Simulation summary

NbP [I41md], (110) surface, 3.5 Å film by HSEsol → theoretical band gap 0.00 eV; vs lab value: bulk NbP (non-centrosymmetric tetragonal, I41md): band gap 0 eV (metallic, no gap)
(10-10)-oriented trigonal platinum diantimonide surface [P-3m1, trigonal], 13.8 Å film by PBE+D3(BJ)-ATM+SOC → theoretical band gap 0.00 eV; vs lab value: bulk PtSb2 (Pa-3): band gap 0.07 eV (295 K)
orthorhombic lanthanum gallate by DFT (PBEsol) → theoretical band gap 3.68 eV; vs lab value: band gap 4.4 eV
(0 0 1)-oriented CrB-type nickel monoboride surface, 5.9 Å film by r2SCAN meta-GGA → theoretical band gap 0.00 eV; vs lab value: bulk NiB (Cmcm): band gap 0 eV (metallic, no gap)
InAlO3 [C2/m], (100) surface, 12.8 Å film by HSE06 hybrid DFT → theoretical band gap 3.93 eV
CoFe [P21/m] by DFT (PBEsol) → theoretical band gap 0.00 eV; vs lab value: CoFe (phase not stated): band gap 0 eV (metallic, no gap)
(1 0 0)-oriented orthorhombic Ga2S2Se surface [Imm2, orthorhombic], 5.6 Å film by PBEsol+D3(BJ) → theoretical band gap 1.66 eV
orthorhombic ordered In0.2Ga0.4Al0.4As [Imm2, orthorhombic] by TPSS → theoretical band gap 1.03 eV
(1 1 0)-oriented orthorhombic Ge2N2O surface [Imm2, orthorhombic], 8.8 Å film by HSE06 hybrid DFT → theoretical band gap 2.97 eV
(11-20)-oriented trigonal Cd2ZnSeTe2 surface [P3m1, trigonal], 8.8 Å film by HSE06@PBE → theoretical band gap 2.16 eV
1T-HfSe2 [P-3m1], sheet, 1 layer by revPBE → theoretical band gap 0.63 eV; vs lab value: bulk HfSe2 (P-3m1): band gap 1.13 eV
monoclinic MoReS4 [Cm, monoclinic], ultrathin sheet, 1 layer by rev-vdW-DF2 → theoretical band gap 0.00 eV
(1 1 0)-oriented fcc lanthanum surface [Fm-3m, cubic], 10.9 Å film by RPBE → theoretical band gap 0.00 eV; vs lab value: bulk La (Fm-3m): band gap 0 eV (a metal, no gap)
orthorhombic ordered Ga0.75In0.25N [Pmc21, orthorhombic] by GLLB-SC → theoretical band gap 1.81 eV; vs lab value: Ga0.75In0.25N (alloy, wurtzite, P63mc): band gap 2.71 eV (film, spectroscopic ellipsometry)
monoclinic La4AgAuCu2Se8 [P2, monoclinic] by HSE06 hybrid DFT → theoretical band gap 1.74 eV
(1 0 0)-oriented orthorhombic ordered Si0.5Sn0.5 surface [Ama2, orthorhombic], 4.2 Å film, hydrogen-capped by WC → theoretical band gap 1.93 eV
Ge4H, ultrathin sheet, with Cl for the outermost H by optB88-vdW → theoretical band gap 0.00 eV
(10-10)-oriented trigonal titanium aluminide surface [P-3m1, trigonal], 5.1 Å film by WC → theoretical band gap 0.00 eV; vs lab value: bulk TiAl (phase not stated): band gap 0 eV (metallic, no gap)
θ-Al2O3 [C2/m], (100) surface, 17.4 Å film by DFT (PBE) → theoretical band gap 4.21 eV; vs lab value: bulk Al2O3 (θ, C2/m): band gap 7.4 eV
Sb4Se3Te3 [C2/m], (010) surface, 4.1 Å film by WC → theoretical band gap 1.33 eV; vs lab value: bulk Sb2Se1.5Te1.5 (alloy): optical gap 0.09 eV (optical properties)
rhombohedral CdPTe3 [R-3, rhombohedral], ultrathin sheet, 2 layers by HSE06@PBE → theoretical band gap 1.24 eV
β-HgS [F-43m], (110) surface, 8.3 Å film by PBEsol+D3(BJ) → theoretical band gap 0.98 eV; vs lab value: HgS (F-43m): optical gap 0.54 eV (film, absorption edge from transmission and reflection)
zinc-blende ZnSe [F-43m] by HSEsol → theoretical band gap 2.38 eV; vs lab value: band gap 2.6 eV (0 K)
rutile hafnium oxide by HSE06@PBE → theoretical band gap 5.70 eV; vs lab value: HfO2 (phase not stated): band gap 5.6 eV (approximate, gate dielectric)